Within PBE0, CuAl2-type Fe<sub>2</sub>B is found to have a spin moment of Fe of 2.75 μB. In experiments on Fe2B (I4/mcm), the ordered moment is 1.9 μB (tetragonal CuAl2-type, for Fe).